Calculated properties

Within r2SCAN, the (100) NiCu3 surface (Pm-3m, #221) (NM calculation) is found to have an E_surf of 1.99 J/m^2.

RbKPdTeO5 (C2/m) was studied in HSE06, where its calculated band gap equals 3.62 eV.

sodalite-type C4A3 was studied in r²SCAN+rVV10, where its average electron effective mass equals 0.48 mₑ.

CuGa3Se5 (C222, #21) was studied in r²SCAN+rVV10, where its magnetic moment per atom equals 0.00 Bohr magnetons per atom.

Li3MgBeAl7Sb4Te8 (P1, #1) was studied in HSE06, where its calculated band gap equals 1.89 eV.

Within r2SCAN, TaIrAuAl (P4/nmm) is found to have a magnetic moment per atom of 0.00 Bohr magnetons per atom.

HfZrGe2O8 (I-4, #82) was studied in PBEsol, where its calculated band gap equals 4.03 eV.

PtAu2 (P-3m1, #164) was studied in r²SCAN+D4, where its shear modulus μ equals 39 GPa and its Young's modulus of elasticity equals 110 GPa.

Nd12ScMg45 (R3m, #160) was studied in r2SCAN, where its mass per unit volume equals 3.18 g/cm^3, its ΔE vs. competing phases equals 31 meV per atom and its N(EF) equals 0.73 per eV per atom.

Na3AlTe3 (Cmce) was studied in r²SCAN+rVV10, where its volume equals 32.7 Å³ per atom. Experimentally, Na3AlTe3 (P21/c) has a volume of 31.50 Å³/atom (diffraction).

the (110) PtTiCl6 surface (Fdd2, #43) was studied in r2SCAN (remark: on (110), nearest to Pt), where its r2SCAN H2(g) dissociative chemisorption barrier equals 0.97 eV and its DFT-r2SCAN transition-state energy for bond cleavage in H2 equals 0.97 eV.

The (01-12) surface of TiVO3 (R3c) was studied in r2SCAN (remark: may be polar), where its E_surf equals 1.48 J/m^2.

Within r²SCAN+U, Cu2MoO4 (R-3, #148) is found to have a mass per unit volume of 4.77 g/cm^3 and a ΔE vs. competing phases of 85 meV per atom.

Within HSE06, Ba8ZnB6N12 (Fd-3m) is found to have a volume of 17.8 Å³ per atom.

HfZrO2S2 (Pmma, #51) was studied in HSE06, where its calculated minimum direct energy gap equals 1.77 eV, its calculated band gap with SOC equals 1.68 eV, its mass per unit volume equals 7.51 g/cm^3 and its ΔE vs. competing phases equals 38 meV per atom.

Sr5Bi2S8 (C2/m) was studied in HSE06+D3, where its volume equals 26.7 Å³ per atom.

Within r2SCAN, MnTi3Te6 (R-3) is found to have a compression modulus of 40 GPa.

NaSnP (P-3m1) was studied in r²SCAN+rVV10, where its magnetic moment per atom equals 0.00 Bohr magnetons per atom.

Within HSE06, LiCu2NbS4 (P31) is found to have a calculated minimum direct energy gap of 2.96 eV.

Within r²SCAN+rVV10, Zn2AsCl (P41212) is found to have a magnetic moment per atom of 0.00 Bohr magnetons per atom.

the (131) Nb3Ge5As surface (C2, #5) was studied in r²SCAN+rVV10, where its E_surf equals 1.56 J/m^2.

Sr5Ta6O20 (P21, #4) was studied in r²SCAN+rVV10, where its E_f equals -3.35 eV per atom.

Ca2AgGaTe4 (I-42m, #121) was studied in r²SCAN+rVV10, where its volume equals 36.6 Å³ per atom.

Within r²SCAN+U, a neutral O vacancy in Na2CoTeO6 (R3) is found to have a ΔM_tot per vacancy of 2 μB.